crystal; space group; case; functional; calculated E_g [eV]; experimental value
AgCuAl2Te4; I-4, no. 82; -; HSE06; 2.13; -
Ag2S4O13; P1; -; HSE06; 4.77; -
Ra2SiS4; Pnma, no. 62; -; r²SCANh; 4.30; -
CsCu2Br3; Cmcm, no. 63; -; HSE06; 2.99; optical gap 3.89 eV (powder, photoluminescence excitation peak at room temperature)
LiMnAs; Pnma, no. 62; -; r²SCAN+rVV10; 0.73; -
SrRhIrO6; P-31c, no. 163; -; r²SCAN; 0.00; -
Cs4Sb2Br3Cl9; Cmm2; -; HSEsol; 0.61; -
Rb4CaCl6; R-3c, no. 167; -; G0W0 with spin-orbit coupling; 8.26; -
AcCl2F; P2_1/m, no. 11; -; HSE06; 6.65; -
CaSb2O4; C2/m, no. 12; -; HSE06; 3.67; -
RbBe3H7; P3m1, no. 156; -; r²SCAN+rVV10; 3.60; -
CuTiS2; R3m; -; r²SCAN+rVV10; 0.00; -
HgBrCl; P212121; -; HSE06; 3.44; -
BAsH2; P2_13, no. 198; start: r²SCAN; GW (G₀W₀@r²SCAN); 4.80; -
Th3Sn2Se8; R-3m; -; HSE06; 2.42; -
K3BiV2O8; P-3m1, no. 164; -; HSE06; 4.45; -
BaV3S6Cl2; P321, no. 150; -; HSE06; 0.73; -
Lu2SeS2; Immm, no. 71; -; HSEsol; 2.52; -
AcCdInO4; Pnma, no. 62; -; r²SCAN; 1.73; -
NOI; Pnma, no. 62; -; DD-r²SCANH with spin-orbit coupling; 1.88; -
Ga(SO4)F; C2/m, no. 12; -; r²SCAN+rVV10; 5.02; -
IrPb; P63/mmc; -; GGA-PBE; 0.00; -
BaSc2Ac2O7; I4/mmm, no. 139; -; GGA-PBE; 3.49; -
Bi2O3; Pnma, no. 62; -; HSE06; 2.78; Bi2O3 (β): band gap 2.75 eV (powder, particles about 150 nm)
RbPaSe3; Pnma; -; HSE06; 1.73; -
Cs3Mn2Fe4As6; Immm, no. 71; -; r²SCAN; 0.00; -
TlBiCdTe3; P63mc; -; HSE06; 1.00; -
Cs3LaSb2; Ibam, no. 72; -; HSE06; 1.52; -
LiBeB3N4; P-6m2, no. 187; -; r²SCANh; 4.23; -
KAg3Te2; P321, no. 150; -; HSE06; 1.55; -
LiCoSbO4; Imma, no. 74; -; r²SCAN; 0.89; -
HgNiF6; R-3, no. 148; -; HSE06; 3.97; -